PbSnSe2 (space group R-3m) (-2.4% biaxial strain in the (10-10) plane) was studied in DFT (PBEsol) (remark: without LO-TO splitting), where its highest optical phonon frequency at Γ equals 147 1/cm.
CoPdOS (space group R3m) was studied in PBEsol+U, where its ⟨vF⟩ equals 4.434 10⁵ m/s.
V2SrRb2O7 (space group I4/mmm) was studied in r2SCAN meta-GGA, where its maximum local spin moment equals 0.000 μ_B.
AgCuCl2 (space group P3m1) was studied in DFT (PBEsol), where its E_form equals -0.40 eV per atom.
Within DFT (PBEsol), K4CdP2 (space group R-3m) (on the lattice of K4ZnP2) is found to have an average nearest-neighbor distance ⟨dNN⟩ of 2.842 Å and an average Cd-site bond length (2 nearest neighbors) of 2.365 Å.
Within GW (G0W0@PBE), beta-H2CdO2 (-0.8% biaxial strain in the (0001) plane) is found to have a calculated smallest direct gap of 3.798 eV.
Within DFT (PBE), CuPt-ordered InGaAs2 (space group R3m) is found to have an E_form of -0.27 eV per atom.
In experiments on CaCl2 (Pnnm), the volume is 28.09 Å³/atom (diffraction). orthorhombic CaCl2 (space group Pnnm) was studied in PET-OMAD-S (machine-learned potential), where its volume per atom equals 27.7 Å3/atom.
Mn2Ba2Sb2O (space group P6_3/mmc) (on the lattice of Ba2Mn2Bi2O) was studied in HSEsol, where its net magnetic moment μ equals 1.43 Bohr magnetons per atom.
Within PET-OMAD-S (machine-learned potential), MoN (molybdenum mononitride) (space group P6_3/mmc) (remark: without LO-TO splitting) is found to have a highest optical phonon frequency at Γ of 618 1/cm.
Within DFT-LDA, B2NP (space group P-6m2) is found to have a calculated electronic band gap of 0.30 eV.
γ-calcium orthosilicate (space group Pnma) (-1.5% biaxial strain in the (001) plane) was studied in r2SCAN meta-GGA, where its direction-averaged hole mass mh (harmonic mean) equals 3.627 m0, its strain energy per atom equals 3.648 meV atom⁻¹ and its direction-averaged in-plane stress σip (positive for tension) equals -2.566 GPa.